Pb$_7$CdTi$_8$O$_{24}$ [#99]; B3LYP; formation energy: -2.53 eV per atom
NaAuTe [#216], ISPIN = 1; r2SCAN+rVV10; formation energy: -0.53 eV per atom
AgNb2Se4 [P3m1]; r²SCAN; formation energy: -0.82 eV per atom
Ta$_2$VC$_3$ [#12]; r²SCAN; formation energy: -0.62 eV per atom
rutile-type rhodium dioxide; r²SCAN; formation energy: -0.96 eV per atom; vs observed: formation enthalpy -244.9 kJ/mol, or -0.8462 eV/atom (powder, 298.15 K, solid-state EMF cell)
SrScNi [Cmcm]; r²SCAN; formation energy: -0.16 eV per atom
Mg$_8$Hg$_3$GeS$_{12}$ [#1]; r2SCANh; formation energy: -1.15 eV per atom
Te$_2$SeO$_7$ [#31]; r2SCAN+rVV10; formation energy: -0.94 eV per atom
SbB$_{15}$Se$_{16}$ [#8]; r2SCAN+D4; formation energy: -0.10 eV per atom
CoAl6Pb2 [P-62m]; r²SCAN; formation energy: 0.06 eV per atom
alpha-La$_2$WO$_6$; r²SCAN; formation energy: -3.27 eV per atom; vs observed: La2WO6 (phase not stated): formation enthalpy -2807 kJ/mol
Yb$_2$V$_2$O$_7$ [#227]; r²SCAN; formation energy: -3.07 eV per atom